Simulation summary

formula, space group, system, method, remark, result, lab value
silver sodium chloride (AgNa2Cl3), P-3m1, -, PET-OMAD-S (machine-learned potential), -, isotropic shear modulus μ (Hill approximation) 12.73 GPa; Young's modulus E in the Hill approximation 33.46 GPa; C11 46.82 GPa; C12 21.06 GPa; C13 23.23 GPa; C33 41.30 GPa, -
niobium palladium silicide (NbPdSi), Imma, -, MACE-MPA-0 (machine-learned potential), -, isotropic shear modulus μ (Hill approximation) 92.54 GPa; Young's modulus E in the Hill approximation 245.9 GPa; VRH Poisson's ratio 0.329; polycrystalline longitudinal sound velocity 6.567 km/s; isotropic aggregate V_S 3.316 km/s; elastic Debye temperature θ_D 449.2 K, -
La6MoO12, R-3, -, PBEsol, -, isotropic shear modulus μ (Hill approximation) 53.84 GPa; Young's modulus E in the Hill approximation 142.2 GPa; C11 205.2 GPa; C12 107.3 GPa; C13 87.73 GPa, -
FeIrNiAl intermetallic, Pmmm, -, PET-OMat-S (machine-learned potential), -, isotropic shear modulus μ (Hill approximation) 76.85 GPa; Young's modulus E in the Hill approximation 202.9 GPa; VRH Poisson's ratio 0.320; polycrystalline longitudinal sound velocity 5.175 km/s; isotropic aggregate V_S 2.662 km/s; elastic Debye temperature θ_D 379.7 K, -
Ag2AuIn intermetallic, P4/mmm, in the unit cell of Ni2AuIn, PET-OMat-S (machine-learned potential), -, isotropic shear modulus μ (Hill approximation) 54.81 GPa; Young's modulus E in the Hill approximation 155.3 GPa; C11 384.2 GPa; C12 239.1 GPa; C13 310.1 GPa; C33 328.1 GPa, -
barium strontium lead sulfide (BaSrPb2S4), P2/m, -, PBEsol, -, isotropic shear modulus μ (Hill approximation) 29.13 GPa; Young's modulus E in the Hill approximation 74.19 GPa; VRH Poisson's ratio 0.274; polycrystalline longitudinal sound velocity 4.019 km/s; isotropic aggregate V_S 2.244 km/s, -
AlAsGa2P2, Pmm2, -, PET-MAD-S 1.6 (machine-learned potential), -, isotropic shear modulus μ (Hill approximation) 45.36 GPa; Young's modulus E in the Hill approximation 112.8 GPa; VRH Poisson's ratio 0.244; empirically estimated Vickers hardness 6.849 GPa; polycrystalline longitudinal sound velocity 5.811 km/s; isotropic aggregate V_S 3.381 km/s, -
BCdMg2N3, P63/mmc, -, PBEsol, -, isotropic shear modulus μ (Hill approximation) 26.01 GPa; Young's modulus E in the Hill approximation 72.04 GPa; C11 146.0 GPa; C12 110.9 GPa; C13 49.66 GPa; C33 229.1 GPa, -
MgNbRuAl intermetallic, F-43m, -, N12, -, isotropic shear modulus μ (Hill approximation) 64.50 GPa; Young's modulus E in the Hill approximation 170.1 GPa; C11 204.6 GPa; C12 131.6 GPa; C44 94.47 GPa, -
cobalt boride (Co5B2), C2/c, -, SevenNet-l3i5 (machine-learned potential), -, isotropic shear modulus μ (Hill approximation) 80.60 GPa; Young's modulus E in the Hill approximation 217.7 GPa; VRH Poisson's ratio 0.350; polycrystalline longitudinal sound velocity 6.560 km/s; isotropic aggregate V_S 3.147 km/s; elastic Debye temperature θ_D 502.4 K, -
Cu4Cd2SiGeS8, Amm2, -, SevenNet-l3i5 (machine-learned potential), -, isotropic shear modulus μ (Hill approximation) 23.85 GPa; Young's modulus E in the Hill approximation 63.95 GPa; VRH Poisson's ratio 0.341; polycrystalline longitudinal sound velocity 4.761 km/s; isotropic aggregate V_S 2.339 km/s; elastic Debye temperature θ_D 288.5 K, -
Zr6AgSn, Pm-3, -, PET-OMAD-S (machine-learned potential), -, isotropic shear modulus μ (Hill approximation) 39.26 GPa; Young's modulus E in the Hill approximation 104.2 GPa; C11 184.6 GPa; C12 58.21 GPa; C44 28.26 GPa; VRH Poisson's ratio 0.327, -
CaLaLiSSe2, Cmcm, -, PBEsol, -, isotropic shear modulus μ (Hill approximation) 18.83 GPa; Young's modulus E in the Hill approximation 49.90 GPa; VRH Poisson's ratio 0.325; polycrystalline longitudinal sound velocity 4.072 km/s; isotropic aggregate V_S 2.074 km/s, -
Al2NOScSi, R-3m, -, MACE-MPA-0 (machine-learned potential), doubtful: it relaxed to a cell whose proportions differ from the given one's by over 8%, isotropic shear modulus μ (Hill approximation) 43.73 GPa; Young's modulus E in the Hill approximation 115.3 GPa; C11 150.3 GPa; C12 70.06 GPa; C13 90.72 GPa; C33 150.4 GPa, -
tin lead cadmium telluride (Sn2PbCdTe4), Cmmm, -, r²SCAN, -, isotropic shear modulus μ (Hill approximation) 22.66 GPa; Young's modulus E in the Hill approximation 58.35 GPa; VRH Poisson's ratio 0.287; polycrystalline longitudinal sound velocity 3.301 km/s; isotropic aggregate V_S 1.803 km/s; elastic Debye temperature θ_D 189.0 K, -
rutile germania, P42/mnm, -, rigid-ion Morse (force field), -, isotropic shear modulus μ (Hill approximation) 164.3 GPa; Young's modulus E in the Hill approximation 412.6 GPa; C11 435.2 GPa; C12 184.1 GPa; C13 184.5 GPa; C33 576.9 GPa, "shear modulus = 150 GPa (tetragonal, isotropic average), Young's modulus = 378 GPa (tetragonal), C11 = 337.2 GPa (rutile structure, 298 K), C12 = 188.2 GPa (rutile structure, 298 K), C13 = 187.4 GPa (single crystal, ultrasonics), C33 = 599.4 GPa (single crystal, ultrasonics)"